(0 1 0) ZnSrO$_{2}$ surface in Pnma, #62, 5.0 Å slab | HLE16 | EA 2.67 eV
(100)-oriented CaNO₂Ta surface in I4/mcm, 10.9 Å thin film | hybrid DFT (HSE06) | EA 2.87 eV
Y$_{2}$O$_{2}$BrI in P4mm, #99, sheet, layer count 2 | HSE12 (remark: doubtful) | EA 2.20 eV
(1 0 1) tetragonal HfO$_{2}$ surface, 8.8 Å slab | hybrid DFT (HSE06) | EA 1.78 eV [experiment: HfO2 (phase not stated): electron affinity 2.7 eV]
(11-20) ZnCaPH surface in P6$_{3}$mc, #186, 7.9 Å slab | r2SCAN+rVV10 | EA 2.59 eV
(10-10) AuLaS$_{2}$ surface in R-3m, #166, 7.7 Å slab | DFT (r2SCAN) | EA 4.13 eV
MgSbSe$_{2}$Br, (110) film, ~11 Å thick, indexed on the ordered crystal's axes | mBEEF | EA 4.30 eV
(1 1 0) Ag$_{2}$CaTeSe$_{4}$ surface in Imma, #74, 8.5 Å slab | hybrid DFT (HSE06) | EA 4.59 eV
TiS$_{2}$I$_{2}$ in P-1, #2, sheet, 1-layer slab | DFT (r2SCAN) | EA 5.00 eV
(0 1 0) Ti$_{2}$N$_{2}$S surface in Cmc2$_{1}$, #36, 11.8 Å slab | optPBE-vdW | EA 4.61 eV
Cu2GeS3 in Imm2, (010) surface, 16.5 Å film | DFT (r2SCAN) | EA 4.74 eV
OsTlO3 in R-3, (11-20) surface, 10.9 Å film | DFT (r2SCAN) | EA 4.27 eV
WSSe in Pm, #6, sheet, layer count 2 | rev-vdW-DF2 (remark: doubtful) | EA 4.05 eV
(1 1 0) AuRbSeS$_{2}$ surface in C2/c, #15, 10.9 Å slab | sX-LDA | EA 3.57 eV
(10-10) Ba$_{3}$Se$_{2}$Po surface in P-3m1, #164, 12.3 Å slab | hybrid DFT (HSE06) | EA 2.48 eV
(1 1 0) ZnHgSSe surface in P222$_{1}$, #17, 12.2 Å slab | DFT-PBEsol | EA 4.57 eV
(1 0 0) Al$_{2}$Ga$_{3}$P$_{3}$Sb$_{2}$ surface in Imm2, #44, 8.1 Å slab | HISS | EA 3.96 eV
HfTeSe4 in C2/m, sheet, 1 layer | r2SCAN+D3(BJ) | EA 4.55 eV
(0 0 1) BiPtS surface in P2$_{1}$3, #198, 6.3 Å slab | HSEsol+SOC | EA 4.44 eV
CaCuBi in P63mc, (10-10) surface, 15.9 Å film | hybrid DFT (HSE06) (remark: doubtful) | EA 3.87 eV
InGaS2 in Cm, sheet, 2 layers | mBEEF (remark: doubtful) | EA 3.61 eV
KCl2 in C2/m, (001) surface, 8.8 Å film | hybrid DFT (HSE06) | EA 3.81 eV
MnPt3O8 in R-3m, sheet, 1 layer | DFT (LDA) (remark: not the ground state) | EA 6.44 eV
(0 1 0) AlGa$_{4}$InSb$_{6}$ surface in Cm, #8, 6.5 Å slab | r2SCAN+D4 | EA 4.38 eV
(11-20) Ga$_{2}$In$_{2}$N$_{3}$As surface in R3m, #160, 7.1 Å slab | DFT (r2SCAN) | EA 4.53 eV
(0 0 1) tetragonal WBaO$_{4}$ surface, 9.4 Å slab | DFT-PBEsol | EA 2.41 eV
CaZnOS in P63mc, (11-20) surface, 7.5 Å film | r2SCAN+D3(BJ)-ATM | EA 2.09 eV
ordered W$_{0.6}$Mo$_{0.4}$S$_{2}$, sheet | BLYP | EA 3.70 eV
Sb$_{2}$STe$_{2}$ in P2/m, #10, sheet, layer count 3 | TPSS | EA 4.70 eV
(1 1 0) cubic BaF$_{2}$ surface in Fm-3m, #225, 8.7 Å slab | r2SCAN+rVV10 | EA 0.44 eV
KLiZnTe2 in C2/m, (100) surface, 6.0 Å film | DFT (LDA) | EA 2.28 eV
MoTe$_{2}$ in P-6m2, #187, sheet, layer count 4 | revTPSS | EA 3.88 eV [experiment: MoTe2 (P63/mmc): electron affinity 4.14 eV (film, 5.6 nm, UPS valence edge combined with the Tauc gap)]